Simulation summary

1. MgCs2Br4 [No. 139]: DFT-LDA relative permittivity εr (electronic contribution, averaged over directions) 3.050, long-wavelength refractive index n∞ averaged over polarisation directions 1.746, optical anisotropy Δn (ne − no) -0.026
2. Zr3GeO8 [No. 121]: r²SCAN+D3(BJ)-ATM relative permittivity εr (electronic contribution, averaged over directions) 4.784, long-wavelength refractive index n∞ averaged over polarisation directions 2.187, optical anisotropy Δn (ne − no) -0.086
3. Al2SrTe2Se2 [No. 30]: GGA-PBEsol relative permittivity εr (electronic contribution, averaged over directions) 6.772, long-wavelength refractive index n∞ averaged over polarisation directions 2.602
4. CdSiP2 [I-42d]: r²SCAN+D3(BJ)-ATM relative permittivity εr (electronic contribution, averaged over directions) 9.585, long-wavelength refractive index n∞ averaged over polarisation directions 3.096; vs measured: refractive index 3.16 (at 1067 nm, in the basal plane, quoted index for the OPO signal beam)
5. Ba2BO3Br [No. 150]: DFT-LDA relative permittivity εr (electronic contribution, averaged over directions) 3.157, long-wavelength refractive index n∞ averaged over polarisation directions 1.777, optical anisotropy Δn (ne − no) -0.018
6. ordered CsBaAs0.5Sb0.5 [No. 99]: GGA-PBEsol (remark: doubtful) relative permittivity εr (electronic contribution, averaged over directions) 7.020, long-wavelength refractive index n∞ averaged over polarisation directions 2.650
7. AlGa3O6 [Pc]: GGA-PBEsol relative permittivity εr (electronic contribution, averaged over directions) 4.347, long-wavelength refractive index n∞ averaged over polarisation directions 2.085
8. ordered Hf0.75Zr0.25O2 [No. 215]: GGA-PBEsol relative permittivity εr (electronic contribution, averaged over directions) 5.319, long-wavelength refractive index n∞ averaged over polarisation directions 2.306, optical anisotropy Δn (ne − no) 0.000
9. CdInScSe3 [No. 63], on the lattice of ScInZnSe3: GGA-PBEsol (remark: doubtful) relative permittivity εr (electronic contribution, averaged over directions) 13.21, long-wavelength refractive index n∞ averaged over polarisation directions 3.635
10. CdMgZnSSe2 [Cc]: GGA-PBEsol relative permittivity εr (electronic contribution, averaged over directions) 6.062, long-wavelength refractive index n∞ averaged over polarisation directions 2.462
11. InAgAt4 [No. 82], +0.8% biaxial strain in the (001) plane: GGA-PBEsol (remark: doubtful) relative permittivity εr (electronic contribution, averaged over directions) 6.339, long-wavelength refractive index n∞ averaged over polarisation directions 2.518
12. RbAuSeSO8 [P1]: r²SCAN+D4 relative permittivity εr (electronic contribution, averaged over directions) 3.162, long-wavelength refractive index n∞ averaged over polarisation directions 1.778
13. SrAl2O4 [Ama2]: r²SCAN relative permittivity εr (electronic contribution, averaged over directions) 2.753, long-wavelength refractive index n∞ averaged over polarisation directions 1.659; vs measured: SrAl2O4 (P21): refractive index 1.649 (at 589 nm, least principal value)
14. Cs6OS2 [P-3m1]: GGA-PBEsol relative permittivity εr (electronic contribution, averaged over directions) 4.399, long-wavelength refractive index n∞ averaged over polarisation directions 2.098, optical anisotropy Δn (ne − no) 0.012
15. Al2MgSe4 [No. 227]: GGA-PBEsol relative permittivity εr (electronic contribution, averaged over directions) 6.954, long-wavelength refractive index n∞ averaged over polarisation directions 2.637, optical anisotropy Δn (ne − no) 0.000
16. AlIn2P2As [No. 119]: GGA-PBEsol (remark: doubtful) relative permittivity εr (electronic contribution, averaged over directions) 11.42, mean κ_lat (T = 300 K) 18.72 W/(m K), phonon thermal conductivity perpendicular to the c-axis at room temperature 21.68 W/(m K), mean phonon thermal conductivity κph at room temperature, excluding phonon-isotope scattering 18.75 W/(m K), long-wavelength refractive index n∞ averaged over polarisation directions 3.379
17. HgPbSnO2Cl2 [No. 8]: r²SCAN relative permittivity εr (electronic contribution, averaged over directions) 4.914, long-wavelength refractive index n∞ averaged over polarisation directions 2.217
18. GaAgCl3Br [No. 1]: r²SCAN+D3(BJ)-ATM relative permittivity εr (electronic contribution, averaged over directions) 2.894, long-wavelength refractive index n∞ averaged over polarisation directions 1.701
19. Li2HgSiS3Te [Cm]: GGA-PBEsol (remark: doubtful) relative permittivity εr (electronic contribution, averaged over directions) 6.619, long-wavelength refractive index n∞ averaged over polarisation directions 2.573
20. Cs2PoI6 [No. 87], +1.5% biaxial strain in the (001) plane: r²SCAN+D3(BJ)-ATM relative permittivity εr (electronic contribution, averaged over directions) 4.408, long-wavelength refractive index n∞ averaged over polarisation directions 2.100, optical anisotropy Δn (ne − no) 0.009
21. BeMgSe2 [C2]: r²SCAN relative permittivity εr (electronic contribution, averaged over directions) 4.924, long-wavelength refractive index n∞ averaged over polarisation directions 2.219
22. In2NaCl3 [No. 71]: EV93 relative permittivity εr (electronic contribution, averaged over directions) 4.260, long-wavelength refractive index n∞ averaged over polarisation directions 2.064
23. ordered Hg0.25Mg0.75Te0.5Se0.5 [No. 38]: GGA-PBEsol (remark: doubtful) relative permittivity εr (electronic contribution, averaged over directions) 7.388, long-wavelength refractive index n∞ averaged over polarisation directions 2.718
24. ordered Na0.5Rb0.5BiTe2 [No. 5]: SG4 (remark: doubtful) relative permittivity εr (electronic contribution, averaged over directions) 9.480, long-wavelength refractive index n∞ averaged over polarisation directions 3.079